## trigonal Sn3Ge2Si7 [P3m1, no. 156], +2% biaxial strain in the (11-20) plane
r2SCAN results
a-axis lattice constant: 4.130 Å
unit cell dimension c: 20.40 Å
calculated density: 3.903 g/cm3
mean nearest-neighbor separation: 2.456 Å
min. Si–1NN distance: 2.371 Å
longest Si bond length in the first coordination shell: 2.646 Å

## skippenite (Bi2Se2Te) [R-3m, no. 166], +3.6% uniaxial strain along [0001]
BEEF-vdW results
average electron effective mass: 0.15 m_e

## monoclinic HfZrTa4Mo2C6 [Pm, no. 6], +0.75% biaxial strain in the (010) plane
r2SCAN results
a-axis lattice constant: 5.455 Å
b-axis length: 3.112 Å
unit cell dimension c: 10.52 Å
calculated density: 11.87 g/cm3
mean nearest-neighbor separation: 2.201 Å
min. Ta–1NN distance: 2.166 Å

## tetragonal ZrNiPdSi2 [I-4m2, no. 119]
AM05 results
mean atomic volume: 14.5 Å³/atom

## B2 CuZr, +4.5% uniaxial strain along [111]
WC results
mean atomic volume: 17.0 Å³/atom

## tetragonal NiAgGa4 [P4/mmm, no. 123], -3% uniaxial strain along [001]
BEEF-vdW results
remark: doubtful
E_strain: 2.443 meV/atom

## L12 TiPt3 [Pm-3m, no. 221], +1% uniaxial strain along [001], other dimensions held
r2SCAN results
mean nearest-neighbor separation: 2.772 Å
min. Ti–1NN distance: 2.772 Å
longest Ti bond length in the first coordination shell: 2.786 Å

## monoclinic AlCu5 [P2/m, no. 10]
HSE06 results
calculated electronic band gap: 0.00 eV

## Sc2CoPb [P4/mmm]
MACE-MPA-0 (machine-learned potential) results
remark: without LO-TO splitting
highest optical phonon frequency at Γ: 223 cm^-1

## 2H-zinc sulfide
PBEsol results
mean atomic volume: 19.2 Å³/atom
experiment: volume 19.81 Å³/atom (diffraction)

## trigonal Ba3CaCo2O8 [P-3m1, no. 164]
PBEsol results
remark: not the ground state; doubtful: the gap is so narrow that the bands may be inverted
hole effective mass (harmonic mean over directions): 1.839 m_e

## trigonal Pb5CdSe3Te3 [P3m1, no. 156], -3% biaxial strain in the (11-20) plane
PBEsol results
mean atomic volume: 28.7 Å³/atom

## PrSCl [P4/nmm], +1.2% shear strain between [110] and [001]
PBEsol results
mean nearest-neighbor separation: 2.815 Å
min. Cl–1NN distance: 2.883 Å
longest Cl bond length in the first coordination shell: 2.947 Å

## tetragonal FeCo2PtN [P4/mmm, no. 123], at 9 GPa
PBEsol results
magnetic moment: 1.16 μB per atom

## trigonal Nb3MoSe2Te6 [P3m1, no. 156], -0.5% uniaxial strain along [1-100]
rev-vdW-DF2 results
near-Fermi-level density of states (DOS, window half-width ≈ 0.4 eV): 0.686 states/eV per atom
E_strain: 0.217 meV/atom
σ (uniaxial, tension positive): -0.414 GPa

## tetragonal BaPbCu2Se2F2 [P4mm, no. 99]
HSE06 results
calculated minimum direct energy gap: 2.175 eV
median optical transition energy: 5.339 eV